Simulation summary

formula  symmetry  case  method  remark  result  expt.
Al4TeSe2S  P3m1  -  PBE+D3(BJ)  -  unit-cell parameter a 3.773 Å; unit-cell parameter c 16.34 Å  -
Fe2VN3  P3m1, No. 156  Nb-on-vanadium substitution, substitution level 1/4  PBEsol  doubtful  unit-cell parameter a 2.999 Å; unit-cell parameter c 7.490 Å; average nearest-neighbor distance at the 4-coordinate dopant site 2.014 Å; ΔV_atom/V_atom 1.614 %  -
CoAgAl2  P4/mmm  under -3% of biaxial strain in the (001) plane (on the ordered crystal's own axes)  PBEsol  -  unit-cell parameter a 2.764 Å; unit-cell parameter c 7.041 Å  -
HfZrSi2  P2_1/c, No. 14  -  PBEsol  -  unit-cell parameter a 6.452 Å; b-axis length 6.882 Å; unit-cell parameter c 6.453 Å; mass per unit volume 7.969 g/cm^3; mean NN distance 2.576 Å; angle between the a and c axes of the conventional cell 108.6 °  -
InAlN2  P3m1, No. 156  Cd-on-In substitution (site 2 of 2), substitution level 1/8  r2SCAN  -  unit-cell parameter a 3.301 Å; unit-cell parameter c 10.95 Å; average nearest-neighbor distance at the 4-coordinate dopant site 2.194 Å; ΔV_atom/V_atom -0.204 %  -
NbWV2O8  Cmm2, No. 35  -  PBEsol  -  unit-cell parameter a 6.622 Å; b-axis length 6.690 Å; unit-cell parameter c 5.718 Å  -
spinel Si3N4  -  -  PBEsol  -  unit-cell parameter a 7.766 Å  a = 7.8 Å (γ, powder, X-ray diffraction)
double perovskite Ba2ScNbO6  -  Sr-on-Sc substitution, substitution level 1/4  PBEsol  -  unit-cell parameter a 8.298 Å; average nearest-neighbor distance at the 6-coordinate dopant site 2.312 Å; ΔV_atom/V_atom 4.093 %  -
Ga4Sb3P  P-43m, No. 215  Cd-on-Ga substitution, substitution level 1/16  r2SCAN  -  unit-cell parameter a 5.982 Å; average nearest-neighbor distance at the 4-coordinate dopant site 2.707 Å; ΔV_atom/V_atom 1.002 %  -
ZnGeCSe  I2_12_12_1, No. 24  Ga-on-Ge substitution, +3% biaxial strain in the (100) plane (indexed on the ordered cell), 25% Ga doping  PBEsol  -  unit-cell parameter a 4.748 Å; b-axis length 5.256 Å; unit-cell parameter c 10.92 Å; ΔV_atom/V_atom -0.004 %  -
InGaTe5  I-4  -  PBEsol  -  unit-cell parameter a 7.906 Å; unit-cell parameter c 7.051 Å; mass per unit volume 6.198 g/cm^3; mean NN distance 2.736 Å; minimum interatomic distance 2.667 Å  -
chalcopyrite CdGeP2  -  -  PBEsol  -  unit-cell parameter a 5.716 Å; unit-cell parameter c 10.84 Å; mass per unit volume 4.632 g/cm^3; mean NN distance 2.387 Å; average distance d_avg from Cd to the 4 nearest atoms 2.539 Å  a = 5.741, c = 10.775 Å (chalcopyrite, 298 K), density 4.48 g/cm³ (chalcopyrite)
delafossite LuAgO2  R-3m  Mn substituting for Ag, 1 in 7  PBEsol  -  unit-cell parameter a 3.400 Å; unit-cell parameter c 18.36 Å; average nearest-neighbor distance at the 2-coordinate dopant site 1.867 Å; ΔV_atom/V_atom -0.600 %  -
Cu2Al5  P-1, No. 2  Ga-on-Al substitution (next to 8 Al and 4 Cu), substitution level 1/25  LDA  -  unit-cell parameter a 2.717 Å; b-axis length 6.061 Å; unit-cell parameter c 6.510 Å; average nearest-neighbor distance at the 12-coordinate dopant site 2.713 Å; ΔV_atom/V_atom 0.067 %  -
Mo3FeAl2  P4mm  -  PBEsol  -  unit-cell parameter a 3.092 Å; unit-cell parameter c 8.902 Å; mass per unit volume 7.758 g/cm^3; mean NN distance 2.593 Å; average distance d_avg from Fe to the 14 nearest atoms 2.779 Å  -
HPbOBr  Pnma  -  r2SCAN  -  unit-cell parameter a 7.433 Å; b-axis length 4.105 Å; unit-cell parameter c 10.08 Å  a = 7.384, b = 4.089, c = 10.01 Å (Guinier powder X-ray diffraction, on the paper's own axes)